Simulation summary

When Cd2SSe in P3m1 (+0.5% uniaxial strain along [0001]) is calculated with MACE-MPA-0+D3(BJ) (machine-learned potential), the V/N is 27.1 A^3/atom. We ran DFT-PBEsol on gamma-Nb4N3 ((001) plane strained biaxially by -1.2%) and found that its density of electronic states g(E) within roughly 0.2 eV on either side of the Fermi level is 0.395 states/eV per atom, its strain energy Es is 8.148 meV per atom and its average in-plane stress (σxx + σyy)/2 (tensile > 0) is -9.392 GPa. When Bi8Te9 in R-3m (+2% biaxial strain in (0001), no Poisson relaxation) is calculated with r²SCAN+D3(BJ), the mean NN distance is 3.118 Å, the shortest Te–neighbor distance in the first coordination shell is 3.082 Å and the maximum distance from Te to its first-shell neighbors is 3.295 Å. We ran GW (G₀W₀@PBEsol) on cubic TiBaO3 in Pm-3m ((111) plane strained biaxially by -1.2%) and found that its calculated bandgap energy is 3.14 eV. In experiments on unstrained TiBaO3 (Pm-3m), the band gap is 3.41 eV (thermal gap from high-temperature equilibrium conductivity (above 600 C), conductivity minimum vs PO2). When TaWS2Se2 in P-6m2 (+1.5% biaxial strain in the (0001) plane) is calculated with optB88-vdW, the V/N is 21.1 A^3/atom. When Mo4SSeTe6 in Pm (ε_[010] = -0.75%, uniaxial) is calculated with rev-vdW-DF2, the a-axis length is 5.988 Å, the unit cell dimension b is 3.431 Å, the lattice parameter c is 13.89 Å, the volumetric mass density is 7.337 g/cm^3, the mean NN distance is 2.604 Å and the shortest S–neighbor distance in the first coordination shell is 2.418 Å. We ran PBE+D3 on Cu3AuMg2 in R-3m (+1.5% biaxial strain in (0001), no Poisson relaxation) and found that its calculated bandgap energy is 0.00 eV. When ZrSSe in P3m1 is calculated with HSEsol, the calculated lowest direct bandgap is 1.949 eV. When Sn3ZrS8 in R-3m is calculated with DFT-HSE06, the calculated bandgap energy is 1.50 eV. When lonsdaleite (C) in P63/mmc is calculated with DFT-PBE, the V/N is 5.7 A^3/atom. In the lab, C (P63/mmc) shows a volume of 5.56 Å³/atom (diffraction). We ran MACE-MPA-0 (machine-learned potential) on ZrSe2 in P42/nmc and found that its heat of formation is -1.06 eV atom⁻¹. We ran PET-OMat-S (machine-learned potential) on ScYN2 in C2/m and found that its bulk modulus K is 167 GPa. We ran DFT-PBE on SnZrCa2O6 in Amm2 and found that its heat of formation is -2.64 eV atom⁻¹. We ran SCAN on BaTiTe2H2 in Pmm2 (+2.25% biaxial strain in the (100) plane, other dimensions held) and found that its calculated bandgap energy is 0.26 eV. When In2Fe2Sr4O9 in Fmmm is calculated with PBE+U, the a-axis length is 8.260 Å, the unit cell dimension b is 8.602 Å and the lattice parameter c is 15.73 Å. We ran DFT-PBE on SiGe in Pmma (remark: doubtful: the gap is so narrow that the bands may be inverted) and found that its conduction-band effective mass is 0.10 m₀. When ZrBaS3 in P3m1 is calculated with optB88-vdW (remark: without LO-TO splitting), the maximum zone-center phonon frequency (no LO-TO splitting) is 370 cm⁻¹. We ran DFT-PBEsol on Nd2V2O7 in Fd-3m and found that its heat of formation is -2.96 eV atom⁻¹. When Fe4Co3Ni in Cmmm (+0.75% uniaxial strain along [010]) is calculated with DFT-PBE, the a-axis length is 5.652 Å, the unit cell dimension b is 11.35 Å, the lattice parameter c is 2.868 Å, the volumetric mass density is 8.281 g/cm^3, the mean NN distance is 2.458 Å and the shortest Ni–neighbor distance in the first coordination shell is 2.476 Å. When HgCu2Ni in P4/mmm is calculated with DFT (LDA), the elastic Debye temperature θD is 321.8 K. When BaTi2SnS6 in P4/mmm (at 0.5 GPa) is calculated with DFT-PBEsol (remark: doubtful), the density of electronic states g(E) within roughly 0.2 eV on either side of the Fermi level is 0.261 states/eV per atom. When FeLuLa2O6 in P4/mmm (5 GPa) is calculated with DFT-PBEsol, the a-axis length is 4.032 Å, the lattice parameter c is 7.732 Å, the volumetric mass density is 7.989 g/cm^3, the mean NN distance is 2.083 Å and the mean bond length between the Lu site and its 6 nearest neighbours is 2.038 Å. When Mo4SSe7 in Pm ((001) plane strained biaxially by +3%) is calculated with r²SCAN+D3(BJ), the conduction-band effective mass is 0.63 m₀. We ran DFT-HSE06 on Na2YAuBr6 in Fm-3m (on the lattice of Na2YAuCl6) and found that its calculated lowest direct bandgap is 3.489 eV.